Computed values

ZnSnCSe (I2_12_12_1, orthorhombic), under uniaxial strain of +0.75% in the [010] direction by PBEsol+U => cell volume per atom 18.8 A^3/atom
HfW2MoN4 (P-3m1, trigonal) by PET-MAD-S 1.6 (machine-learned potential) => cell volume per atom 10.4 A^3/atom
fct CoPt by LDA => cell volume per atom 12.6 A^3/atom; vs observed: volume 13.34 Å³/atom (diffraction)
ordered WSe1.25Te0.75 (Cm, monoclinic) by PBE+D3(BJ) => cell volume per atom 21.6 A^3/atom
Ti5C2N3 (I4/mmm, tetragonal) by PBE => cell volume per atom 9.8 A^3/atom
HfZr3CN3 (R3m, rhombohedral), biaxially strained by -1.2% in the (0001) plane by PET-MAD-S 1.6 (machine-learned potential) => cell volume per atom 12.1 A^3/atom
Ga3ScO6 (R3, rhombohedral) by SevenNet-l3i5 (machine-learned potential) => cell volume per atom 10.5 A^3/atom
PbOSe (P2_13, cubic) by PBEsol => cell volume per atom 19.3 A^3/atom
ordered Na0.5Li0.5Te (P6_3/mmc, hexagonal), biaxially strained by -0.75% in the (0001) plane by PBE => cell volume per atom 28.4 A^3/atom
FeTiSbO6 (P42nm) by PBE+U => cell volume per atom 11.2 A^3/atom
InAl5 (C2/m, monoclinic), under uniaxial strain of +1.5% in the [001] direction by PBEsol => cell volume per atom 17.7 A^3/atom
ordered W0.2Mo0.8C (Amm2, orthorhombic), biaxially strained by +1.6% in the (001) plane by PBEsol => cell volume per atom 10.4 A^3/atom
YIn3N4 (Cmmm, orthorhombic) by MACE-MPA-0 (machine-learned potential) => cell volume per atom 13.5 A^3/atom
BaSrO20 (P422), -2% uniaxial strain along [110] by PBE+D3(BJ) => cell volume per atom 13.5 A^3/atom
Ta3Ru2 (P4/mmm, tetragonal), at 1.5 GPa by SevenNet-l3i5 (machine-learned potential) => cell volume per atom 16.4 A^3/atom
Zn3S2Se (P3m1, trigonal), P3m1 site ordering, fraction of unlike pairs = 17% by WC => cell volume per atom 20.7 A^3/atom
HfNbCN (P3m1, trigonal) by PET-OMat-S (machine-learned potential) => cell volume per atom 11.6 A^3/atom
Hf6ZrC4N3 (R3m, rhombohedral) by r²SCAN => cell volume per atom 12.2 A^3/atom
As3Ga2AlN6 (Cm, monoclinic) by SevenNet-l3i5+D3(BJ) (machine-learned potential) => cell volume per atom 13.3 A^3/atom
Sc3Ta3Bi2 (Amm2), at 2 GPa by PBE => cell volume per atom 20.9 A^3/atom
HfTa4C2N3 (R3m), at 8 GPa by PBEsol => cell volume per atom 10.6 A^3/atom
K2AgGaF6 (Fm-3m) by PBEsol => cell volume per atom 15.6 A^3/atom
TaMoC2 (R-3m, rhombohedral), at 9 GPa by PBE => cell volume per atom 10.5 A^3/atom
SrTi2ZrO6 (P4/mmm, tetragonal), at 12 GPa by PBEsol => cell volume per atom 10.8 A^3/atom